First-principles data

Q: What does DFT-r2SCAN give for Ca3YPt4 [I4/mmm] (-0.75% uniaxial strain along [001])?
A: The lattice parameter a is 4.921 Å, the c is 13.78 Å, the mass density is 9.851 g cm⁻³, the average nearest-neighbor distance is 2.979 Å, the shortest Ca nearest-neighbour distance is 2.966 Å and the first-shell Ca bond distance (max.) is 3.484 Å.

Q: What does DFT-r2SCAN give for Hf2Co7 [C2/m] (remark: doubtful)?
A: The lattice parameter a is 4.656 Å, the unit cell dimension b is 8.193 Å, the c is 6.299 Å and the average nearest-neighbor distance is 2.448 Å.

Q: What does r2SCAN+rVV10 give for Mo3NbSSe7 [No. 156]?
A: The lattice parameter a is 3.328 Å, the c is 25.87 Å, the mass density is 6.462 g cm⁻³, the average nearest-neighbor distance is 2.526 Å, the shortest Nb nearest-neighbour distance is 2.571 Å and the first-shell Nb bond distance (max.) is 2.573 Å.

Task: estimate the DFT-PBEsol result for CoFe2Ge [No. 216].
Answer: lattice parameter a 5.632 Å, mass density 9.044 g cm⁻³, average nearest-neighbor distance 2.439 Å, shortest Co nearest-neighbour distance 2.439 Å and first-shell Co bond distance (max.) 2.439 Å
Experimentally, CoFe2Ge (F-43m) has a = 5.76 Å (polycrystal, 295 K, X-ray diffraction).

Q: What does DFT-PBEsol give for FeCoNi6 [Cmcm] (-0.5% biaxial strain in the (010) plane)?
A: The lattice parameter a is 4.893 Å, the unit cell dimension b is 13.99 Å, the c is 4.891 Å, the mass density is 9.263 g cm⁻³, the average nearest-neighbor distance is 2.437 Å and the shortest Ni nearest-neighbour distance is 2.421 Å.

Task: estimate the DFT-r2SCAN result for GaNi5P [No. 123].
Answer: lattice parameter a 3.576 Å, c 6.160 Å, mass density 8.310 g cm⁻³, average nearest-neighbor distance 2.301 Å, shortest Ni nearest-neighbour distance 2.213 Å and first-shell Ni bond distance (max.) 2.529 Å

Q: What does r2SCAN+D3(BJ) give for C8H28F6N2O4V2 [No. 2] (at 2 GPa)?
A: The lattice parameter a is 6.747 Å, the unit cell dimension b is 7.769 Å, the c is 8.513 Å, the mass density is 1.833 g cm⁻³, the average nearest-neighbor distance is 1.204 Å and the shortest H nearest-neighbour distance is 0.986 Å.
When C8H28F6N2O4V2 (P-1) is measured, a = 7.012, b = 8.119, c = 9.047 Å (single crystal, single-crystal X-ray diffraction, on the paper's own axes).

Task: estimate the DFT-r2SCAN result for SrSiS3 [Pm-3m].
Answer: lattice parameter a 4.655 Å, mass density 3.487 g cm⁻³ and average nearest-neighbor distance 2.520 Å

Task: estimate the r2SCAN+D3(BJ) result for CH2ClI [No. 33] (at 4 GPa).
Answer: lattice parameter a 7.683 Å, unit cell dimension b 3.879 Å, c 21.00 Å, mass density 3.745 g cm⁻³, average nearest-neighbor distance 1.429 Å and shortest Cl nearest-neighbour distance 1.756 Å
Experiment gives CH2ClI (Pna21) a = 7.967, b = 4.87, c = 21.351 Å (180 K, diffraction, on the paper's own axes).

Task: estimate the DFT-HSE06 result for GaAlLi2K4P4 [No. 23] ((001) biaxial strain, ε = -1.5%).
Answer: lattice parameter a 6.035 Å, unit cell dimension b 6.037 Å, c 14.97 Å, mass density 2.380 g cm⁻³, average nearest-neighbor distance 2.723 Å and shortest Ga nearest-neighbour distance 2.431 Å

Task: estimate the DFT-PBEsol result for MnTaMoIr [F-43m].
Answer: lattice parameter a 6.185 Å, mass density 14.71 g cm⁻³ and average nearest-neighbor distance 2.678 Å

Q: What does DFT-PBEsol give for In2CuCoNi2 [No. 156] ((0001) biaxial strain, ε = +1.5%)?
A: The lattice parameter a is 4.286 Å, the c is 5.160 Å, the mass density is 9.496 g cm⁻³, the average nearest-neighbor distance is 2.529 Å, the shortest Cu nearest-neighbour distance is 2.568 Å and the first-shell Cu bond distance (max.) is 2.961 Å.

Task: estimate the DFT-r2SCAN result for In2Cu2Ni2TiHf [No. 115] (100% unlike-species pairs, P-4m2 ordering).
Answer: lattice parameter a 4.389 Å, c 6.213 Å, mass density 9.719 g cm⁻³ and average nearest-neighbor distance 2.671 Å

Q: What does DFT-r2SCAN give for ReUB3 [No. 194] (under uniaxial strain of +1.6% in the [11-20] direction)?
A: The lattice parameter a is 5.071 Å, the c is 5.081 Å, the mass density is 13.28 g cm⁻³, the average nearest-neighbor distance is 2.013 Å, the shortest B nearest-neighbour distance is 1.728 Å and the first-shell B bond distance (max.) is 1.738 Å.
Experiment gives unstrained ReUB3 (P63/mmc) a = 5.083, c = 5.095 Å (diffraction).

Q: What does r2SCAN+rVV10 give for SnSb2Te4 [No. 166] (at 3 GPa)?
A: The lattice parameter a is 4.269 Å, the c is 40.56 Å, the mass density is 6.792 g cm⁻³, the average nearest-neighbor distance is 3.023 Å, the shortest Sn nearest-neighbour distance is 3.084 Å and the first-shell Sn bond distance (max.) is 3.084 Å.
As measured, SnSb2Te4 (trigonal layered R-3m) at ambient pressure has a = 4.304, c = 41.739 Å (300 K, hexagonal setting, powder X-ray diffraction). As measured, SnSb2Te4 (trigonal, R-3m) at ambient pressure has a density of 6.493 g/cm³ (calculated from lattice parameters).

Q: What does DFT-HSE06 give for Sr2TaNbN2O4 [P4cc] (at 7.5 GPa)?
A: The lattice parameter a is 5.508 Å, the c is 8.319 Å, the mass density is 7.121 g cm⁻³, the average nearest-neighbor distance is 2.040 Å, the shortest N nearest-neighbour distance is 1.818 Å and the first-shell N bond distance (max.) is 1.876 Å.

Q: What does DFT-r2SCAN give for MnSr3N3 [No. 176] ((0001) biaxial strain, ε = +0.5%)?
A: The lattice parameter a is 7.707 Å, the c is 5.245 Å, the mass density is 4.429 g cm⁻³, the average nearest-neighbor distance is 2.133 Å, the shortest Sr nearest-neighbour distance is 2.657 Å and the first-shell Sr bond distance (max.) is 2.879 Å.
In experiments on unstrained MnSr3N3 (P63/m), a = 7.642 Å.

Task: estimate the DFT-r2SCAN result for C13H11Br2N2Sb [No. 8] (at 4 GPa).
Answer: lattice parameter a 7.188 Å, c 5.136 Å, mass density 2.661 g cm⁻³, average nearest-neighbor distance 1.274 Å, shortest N nearest-neighbour distance 1.329 Å and first-shell N bond distance (max.) 1.349 Å
Experiment gives C13H11Br2N2Sb (Cm) a = 7.781, b = 16.546, c = 5.573 Å (single crystal, 120 K, single-crystal X-ray diffraction, on the paper's own axes).

Q: What does DFT-PBEsol give for Ni3Pt2Fe2 [No. 65] (under uniaxial strain of +0.5% in the [100] direction)?
A: The lattice parameter a is 3.862 Å, the unit cell dimension b is 17.16 Å, the c is 2.589 Å, the mass density is 13.12 g cm⁻³, the average nearest-neighbor distance is 2.426 Å and the shortest Pt nearest-neighbour distance is 2.521 Å.

Q: What does DFT-PBEsol give for CoGe2 [C2/m]?
A: The lattice parameter a is 8.367 Å, the unit cell dimension b is 3.341 Å, the c is 7.005 Å, the mass density is 8.030 g cm⁻³, the average nearest-neighbor distance is 2.391 Å and the β angle of the conventional unit cell is 120.4 °.
Experimentally, CoGe2 (face-centered orthorhombic) has a density of 7.5 g/cm³.

Task: estimate the DFT-r2SCAN result for manganese germanium nitride (MnGeN2) [No. 166] (remark: not the ground state).
Answer: lattice parameter a 2.911 Å, c 17.52 Å, mass density 6.027 g cm⁻³ and average nearest-neighbor distance 1.915 Å
In experiments on MnGeN2 (MgGeN2 type, orthorhombic, Pna21), the density is 5.388 g/cm³ (calculated from unit cell).

Task: estimate the DFT-PBEsol result for MgCaLi2Cl6 [No. 146].
Answer: lattice parameter a 6.427 Å, c 17.67 Å, mass density 2.294 g cm⁻³ and average nearest-neighbor distance 2.495 Å

Q: What does DFT-PBEsol give for AlCo3Mn2 [No. 65] (under uniaxial strain of +0.5% in the [001] direction)?
A: The lattice parameter a is 3.945 Å, the unit cell dimension b is 11.85 Å, the c is 2.856 Å, the mass density is 7.805 g cm⁻³, the average nearest-neighbor distance is 2.423 Å and the shortest Al nearest-neighbour distance is 2.435 Å.

Task: estimate the DFT-r2SCAN result for Bi4CuAu4 [No. 121] (at 2 GPa).
Answer: lattice parameter a 5.980 Å, c 11.87 Å, mass density 13.20 g cm⁻³, average nearest-neighbor distance 2.655 Å, shortest Cu nearest-neighbour distance 2.568 Å and first-shell Cu bond distance (max.) 2.764 Å

Q: What does HSE06+D3 give for carbon disulfide (CS2) [No. 136]?
A: The lattice parameter a is 5.450 Å, the c is 6.266 Å, the mass density is 1.359 g cm⁻³, the average nearest-neighbor distance is 1.542 Å, the shortest C nearest-neighbour distance is 1.542 Å and the first-shell C bond distance (max.) is 1.542 Å.
Experimentally, CS2 (phase not stated) has a density of 1.5539 g/cm³ (157.5 K).

Task: estimate the HSE06+D3 result for silicon tetrabromide (SiBr4) [No. 217] (at 0.5 GPa).
Answer: lattice parameter a 7.279 Å, mass density 2.994 g cm⁻³, average nearest-neighbor distance 2.185 Å, shortest Si nearest-neighbour distance 2.185 Å and first-shell Si bond distance (max.) 2.185 Å
As measured, SiBr4 (phase not stated) at ambient pressure has a density of 3.292 g/cm³ (202 K).

Q: What does DFT-r2SCAN give for Ga3Co2Mg2 [No. 12] ((001) biaxial strain, ε = -1%)?
A: The lattice parameter a is 9.266 Å, the unit cell dimension b is 3.690 Å, the c is 6.681 Å, the mass density is 5.952 g cm⁻³, the average nearest-neighbor distance is 2.440 Å and the shortest Ga nearest-neighbour distance is 2.318 Å.

Task: estimate the HSE06+D3 result for SbAlCl6 [No. 12] ((010) biaxial strain, ε = -0.5%).
Answer: lattice parameter a 14.55 Å, unit cell dimension b 11.63 Å, c 6.463 Å, mass density 2.343 g cm⁻³, average nearest-neighbor distance 2.206 Å and shortest Sb nearest-neighbour distance 2.317 Å

Q: What does DFT-PBEsol give for NiFe2B [No. 62]?
A: The lattice parameter a is 5.279 Å, the unit cell dimension b is 6.506 Å, the c is 4.329 Å, the mass density is 8.095 g cm⁻³, the average nearest-neighbor distance is 2.037 Å and the shortest B nearest-neighbour distance is 2.015 Å.

Q: What does r2SCAN+D3(BJ) give for W2N3 [P63/mmc] (+2.4% uniaxial strain along [0001])?
A: The lattice parameter a is 2.887 Å, the c is 15.76 Å, the mass density is 11.96 g cm⁻³, the average nearest-neighbor distance is 2.045 Å, the shortest W nearest-neighbour distance is 2.003 Å and the first-shell W bond distance (max.) is 2.216 Å.
Experimentally, unstrained W2N3 (P63/mmc) has a = 2.89, c = 15.286 Å.

Q: What does DFT-HSE06 give for Al2In3PSb4 [No. 8]?
A: The lattice parameter a is 14.65 Å, the unit cell dimension b is 4.412 Å, the c is 10.80 Å, the mass density is 5.010 g cm⁻³, the average nearest-neighbor distance is 2.617 Å and the β angle of the conventional unit cell is 119.6 °.

Q: What does DFT-r2SCAN give for Ni2TiLaGe2 [No. 164] ((0001) biaxial strain, ε = +3%)?
A: The lattice parameter a is 4.232 Å, the c is 6.957 Å, the mass density is 6.916 g cm⁻³, the average nearest-neighbor distance is 2.622 Å, the shortest Ge nearest-neighbour distance is 2.467 Å and the first-shell Ge bond distance (max.) is 2.827 Å.